DFT results

| crystal | symmetry | system | experiment | theory | remark | result |
|---|---|---|---|---|---|---|
| Co3Ni4Cu intermetallic | P4mm, #99 | - | - | EAM (force field) | - | shear modulus (Hill average) 73.90 GPa; Young's modulus (Hill average) 193.7 GPa; elastic constant C11 297.8 GPa; elastic constant C12 73.02 GPa; elastic constant C13 142.9 GPa; elastic constant C33 220.8 GPa |
| nickel copper silicide (Ni3Cu3Si2) | Pmm2, #25 | - | - | PET-OMat-S (machine-learned potential) | - | shear modulus (Hill average) 53.27 GPa; Young's modulus (Hill average) 145.2 GPa; Poisson's ratio (Hill average) 0.363; longitudinal speed of sound in a polycrystal 5.639 km/s; transverse speed of sound in a polycrystal 2.615 km/s; elastic Debye temperature 391.1 K |
| niobium molybdenum nitride (Nb5MoN6) | P-6m2, #187 | - | - | MACE-MPA-0 (machine-learned potential) | - | shear modulus (Hill average) 176.4 GPa; Young's modulus (Hill average) 463.0 GPa; elastic constant C11 655.2 GPa; elastic constant C12 281.5 GPa; elastic constant C13 256.4 GPa; elastic constant C33 808.5 GPa |
| Ge1 Si3 | P-4m2, #115 | - | - | r2SCAN meta-GGA | - | shear modulus (Hill average) 65.48 GPa; Young's modulus (Hill average) 158.8 GPa; elastic constant C11 188.0 GPa; elastic constant C12 30.22 GPa; elastic constant C13 58.56 GPa |
| YbNiSb half-Heusler | - | - | - | PET-OMat-S (machine-learned potential) | - | shear modulus (Hill average) 61.17 GPa; Young's modulus (Hill average) 151.1 GPa; elastic constant C11 188.4 GPa; elastic constant C12 48.14 GPa; elastic constant C44 55.83 GPa; Poisson's ratio (Hill average) 0.235 |
| zinc oxide | Fm-3m, #225 | on the lattice of NiO | unstrained ZnO (P63mc): shear modulus = 45.6 GPa (ceramic, pore-free); unstrained ZnO (hexagonal, P63mc): Poisson's ratio = 0.358 (293 K, polycrystal average from single-crystal data); unstrained ZnO (wurtzite, P63mc): Young's modulus = 124 GPa (Voigt average from measured single-crystal stiffnesses) | PET-MAD-S 1.6 (machine-learned potential) | - | shear modulus (Hill average) 110.1 GPa; Young's modulus (Hill average) 294.7 GPa; elastic constant C11 467.7 GPa; elastic constant C12 221.3 GPa; elastic constant C44 102.2 GPa; Poisson's ratio (Hill average) 0.338 |
| gallium nitride | - | - | shear modulus = 121 GPa (hexagonal, Voigt average of measured single-crystal stiffnesses), Young's modulus = 323 GPa (single crystal, 298 K), C11 = 390 GPa (wurtzite), C12 = 145 GPa (single crystal, 300 K), C13 = 106 GPa (wurtzite, single crystal, bulk), C33 = 398 GPa (single crystal, 300 K) | PET-MAD-S 1.6+D3(BJ) (machine-learned potential) | - | shear modulus (Hill average) 110.0 GPa; Young's modulus (Hill average) 277.1 GPa; elastic constant C11 353.0 GPa; elastic constant C12 130.3 GPa; elastic constant C13 95.08 GPa; elastic constant C33 387.2 GPa |
| hafnium tungsten nitride (HfWN2) | P-6m2, #187 | - | - | SevenNet-0 (machine-learned potential) | - | shear modulus (Hill average) 113.5 GPa; Young's modulus (Hill average) 315.4 GPa; elastic constant C11 628.4 GPa; elastic constant C12 372.4 GPa; elastic constant C13 352.3 GPa; elastic constant C33 933.3 GPa |
| K2AgFeH6 | P4/mmm | - | - | PET-OMat-S (machine-learned potential) | - | shear modulus (Hill average) 25.51 GPa; Young's modulus (Hill average) 61.01 GPa; elastic constant C11 89.89 GPa; elastic constant C12 21.55 GPa; elastic constant C13 17.20 GPa; elastic constant C33 37.09 GPa |
| Sc2Y2AlN5 | R3m | - | - | MACE-MPA-0 (machine-learned potential) | - | shear modulus (Hill average) 118.5 GPa; Young's modulus (Hill average) 292.8 GPa; elastic constant C11 348.5 GPa; elastic constant C12 118.6 GPa; elastic constant C13 85.33 GPa; elastic constant C33 388.4 GPa |
| copper tin nitride (Cu4SnN4) | P-43m, #215 | - | - | PET-OMat-S (machine-learned potential) | - | shear modulus (Hill average) 51.57 GPa; Young's modulus (Hill average) 138.0 GPa; elastic constant C11 211.9 GPa; elastic constant C12 106.3 GPa; elastic constant C44 50.77 GPa |
| wurtzite mercury telluride | - | on the lattice of CdTe | unstrained HgTe (F-43m): shear modulus = 14.7 GPa, Young's modulus = 39.4 GPa (290 K, Hill average from single-crystal stiffnesses) | GGA-PBEsol | - | shear modulus (Hill average) 13.35 GPa; Young's modulus (Hill average) 36.53 GPa; elastic constant C11 65.05 GPa; elastic constant C12 40.37 GPa; elastic constant C13 31.94 GPa; elastic constant C33 77.41 GPa |
| MgCoO2 | P3m1 | - | - | MACE-MPA-0 (machine-learned potential) | not the ground state | shear modulus (Hill average) 49.30 GPa; Young's modulus (Hill average) 131.9 GPa; elastic constant C11 213.0 GPa; elastic constant C12 118.0 GPa; elastic constant C13 95.92 GPa; elastic constant C33 182.2 GPa |
| Br1 Cd1 I1 | P3m1, #156 | - | - | optB88-vdW | - | shear modulus (Hill average) 8.92 GPa; Young's modulus (Hill average) 23.24 GPa; elastic constant C11 43.62 GPa; elastic constant C12 18.01 GPa; elastic constant C13 10.61 GPa |
| zinc-blende aluminum phosphide | F-43m, #216 | - | - | MACE-MPA-0 (machine-learned potential) | - | shear modulus (Hill average) 44.38 GPa; Young's modulus (Hill average) 115.3 GPa; elastic constant C11 131.0 GPa; elastic constant C12 78.37 GPa; elastic constant C44 62.98 GPa; Poisson's ratio (Hill average) 0.300 |
| MgScAgTl | F-43m | - | - | PET-OMat-S (machine-learned potential) | - | shear modulus (Hill average) 26.47 GPa; Young's modulus (Hill average) 69.35 GPa; elastic constant C11 79.06 GPa; elastic constant C12 51.76 GPa; elastic constant C44 41.15 GPa; Poisson's ratio (Hill average) 0.310 |
| Ge2 O8 Si1 Sn1 | Pmmm, #47 | - | - | MACE-MPA-0+D3(BJ) (machine-learned potential) | - | shear modulus (Hill average) 126.0 GPa; Young's modulus (Hill average) 317.2 GPa |
| PbSiGe2 | P3m1 | - | - | PET-OMAD-S (machine-learned potential) | - | shear modulus (Hill average) 21.51 GPa; Young's modulus (Hill average) 56.97 GPa; elastic constant C11 84.37 GPa; elastic constant C12 44.35 GPa; elastic constant C13 29.52 GPa; elastic constant C33 110.8 GPa |
| palladium nickel silicide (PdNiSi4) | R-3m, #166 | - | - | PET-OMat-S (machine-learned potential) | doubtful: it relaxed to a cell whose proportions differ from the given one's by over 8% | shear modulus (Hill average) 31.96 GPa; Young's modulus (Hill average) 88.73 GPa; elastic constant C11 184.4 GPa; elastic constant C12 113.4 GPa; elastic constant C13 104.2 GPa; elastic constant C33 177.8 GPa |
| NaSbF4 | R-3m | - | - | PET-MAD-S 1.6+D3(BJ) (machine-learned potential) | - | shear modulus (Hill average) 29.92 GPa; Young's modulus (Hill average) 76.82 GPa; elastic constant C11 119.3 GPa; elastic constant C12 53.05 GPa; elastic constant C13 34.35 GPa; elastic constant C33 73.70 GPa |
| iridium platinum silicide (IrPt3Si4) | Pm, #6 | - | - | PET-MAD-S 1.6 (machine-learned potential) | - | shear modulus (Hill average) 78.79 GPa; Young's modulus (Hill average) 204.3 GPa; Poisson's ratio (Hill average) 0.297; longitudinal speed of sound in a polycrystal 4.684 km/s; transverse speed of sound in a polycrystal 2.519 km/s; elastic Debye temperature 340.5 K |
| As3 Cd1 Cs1 O6 | R3, #146 | - | - | GGA-PBEsol | - | shear modulus (Hill average) 11.58 GPa; Young's modulus (Hill average) 30.17 GPa; elastic constant C11 32.91 GPa; elastic constant C12 17.63 GPa; elastic constant C13 16.39 GPa |
| zirconium vanadium silicide (ZrV3Si4) | Pm, #6 | - | - | PET-OMat-S (machine-learned potential) | - | shear modulus (Hill average) 85.49 GPa; Young's modulus (Hill average) 217.4 GPa; Poisson's ratio (Hill average) 0.272; longitudinal speed of sound in a polycrystal 7.281 km/s; transverse speed of sound in a polycrystal 4.078 km/s; elastic Debye temperature 555.6 K |
| zirconium titanium nitride (ZrTi2N3) | P2/m, #10 | - | - | PET-OMAD-S (machine-learned potential) | - | shear modulus (Hill average) 147.0 GPa; Young's modulus (Hill average) 370.9 GPa |